DFT (r2SCAN) run on TiTaMo5 [Fmm2] finished: lattice parameter a = 3.172 Å, lattice constant b = 4.538 Å, cell length c = 31.09 Å, density = 10.52 g/cm³, ⟨dNN⟩ = 2.711 Å
hybrid DFT (HSE06) run on Cd5Hg2STe6 [Cm] finished: lattice parameter a = 15.17 Å, lattice constant b = 4.580 Å, cell length c = 13.68 Å, density = 6.183 g/cm³, ⟨dNN⟩ = 2.760 Å, conventional-cell β = 95.57 deg
HSE06+D3 run on C5H9Cl4Hg2NO2 [P1] finished: lattice parameter a = 7.307 Å, lattice constant b = 9.529 Å, cell length c = 10.48 Å, density = 3.433 g/cm³, ⟨dNN⟩ = 1.421 Å [lab value: a = 7.274, b = 9.447, c = 10.477 Å (single crystal, 293 K, single-crystal X-ray diffraction, on the paper's own axes)]
DFT (r2SCAN) run on In3Ga4Sb3As4 [R3m], at 1.5 GPa finished: lattice parameter a = 4.247 Å, cell length c = 73.11 Å, density = 5.620 g/cm³, ⟨dNN⟩ = 2.548 Å, minimum first-shell coordination distance d_min of In = 2.608 Å, maximum distance from In to its first-shell neighbors = 2.816 Å
DFT-PBEsol run on BaGdO6I [P312] finished: lattice parameter a = 5.676 Å, cell length c = 5.434 Å, density = 5.668 g/cm³, ⟨dNN⟩ = 2.031 Å
r2SCAN+rVV10 run on Pb8SiC7 [P3m1], at 2 GPa finished: lattice parameter a = 3.253 Å, cell length c = 32.84 Å, density = 9.768 g/cm³, ⟨dNN⟩ = 2.116 Å, d_avg (Pb site to first-shell neighbours) = 2.297 Å
DFT-PBEsol run on In2Ge2S7 [C2/m] (remark: doubtful) finished: lattice parameter a = 8.572 Å, lattice constant b = 10.49 Å, conventional-cell β = 106.7 deg
HSE06+D3 run on C7H6ClNO2 [P-1], external pressure of 1.5 GPa finished: lattice parameter a = 3.639 Å, lattice constant b = 5.472 Å, cell length c = 16.82 Å, density = 1.742 g/cm³, ⟨dNN⟩ = 1.195 Å, minimum first-shell coordination distance d_min of H = 1.079 Å [lab value: C7H6ClNO2 (P-1): a = 3.872, b = 5.807, c = 17.372 Å (single crystal, 293 K, single-crystal X-ray diffraction, on the paper's own axes)]
DFT (r2SCAN) run on Cu4In2Sn [R-3m] finished: lattice parameter a = 3.258 Å, cell length c = 40.06 Å, density = 8.149 g/cm³, ⟨dNN⟩ = 2.635 Å, minimum first-shell coordination distance d_min of Cu = 2.407 Å, maximum distance from Cu to its first-shell neighbors = 2.739 Å
DFT (r2SCAN) run on Au4InSb3 [Cmmm], -0.75% biaxial strain in the (010) plane finished: lattice parameter a = 8.008 Å, lattice constant b = 11.41 Å, cell length c = 3.993 Å, density = 11.54 g/cm³, ⟨dNN⟩ = 2.827 Å, minimum first-shell coordination distance d_min of Au = 2.826 Å
DFT-PBEsol run on ordered HfIrCoGa0.5Al0.5 [P-4m2], (001) in-plane biaxial strain of -2.4% finished: lattice parameter a = 4.235 Å, cell length c = 6.456 Å, density = 13.71 g/cm³, ⟨dNN⟩ = 2.657 Å, minimum first-shell coordination distance d_min of Ir = 2.651 Å, maximum distance from Ir to its first-shell neighbors = 2.674 Å
DFT (r2SCAN) run on Nb3Co2Rh [Cm], external pressure of 6 GPa finished: lattice parameter a = 9.377 Å, lattice constant b = 5.498 Å, cell length c = 7.198 Å, density = 9.762 g/cm³, ⟨dNN⟩ = 2.601 Å, minimum first-shell coordination distance d_min of Rh = 2.643 Å
DFT-PBEsol run on LaNd2SnO [P4/mmm], (001) in-plane biaxial strain of -2% finished: lattice parameter a = 4.762 Å, cell length c = 5.049 Å, density = 8.152 g/cm³, ⟨dNN⟩ = 2.607 Å, minimum first-shell coordination distance d_min of O = 2.381 Å, maximum distance from O to its first-shell neighbors = 2.525 Å
DFT (r2SCAN) run on Pt3Se [Cmcm], external pressure of 8 GPa finished: lattice parameter a = 8.771 Å, lattice constant b = 5.286 Å, cell length c = 5.546 Å, density = 17.16 g/cm³, ⟨dNN⟩ = 2.502 Å, minimum first-shell coordination distance d_min of Se = 2.468 Å
hybrid DFT (HSE06) run on RbIBr2 [R-3m], +1.2% [0001] uniaxial strain finished: lattice parameter a = 5.585 Å, cell length c = 24.72 Å, density = 2.777 g/cm³, ⟨dNN⟩ = 2.910 Å, minimum first-shell coordination distance d_min of I = 2.707 Å, maximum distance from I to its first-shell neighbors = 2.707 Å [lab value: unstrained RbIBr2 (phase not stated): density 3.84 g/cm³]
DFT (r2SCAN) run on ordered Mg0.5Hg0.5S [P3m1], external pressure of 2 GPa finished: lattice parameter a = 4.064 Å, cell length c = 6.595 Å, density = 5.088 g/cm³, ⟨dNN⟩ = 2.458 Å, average distance from the Mg site to its 4 nearest neighbors = 2.439 Å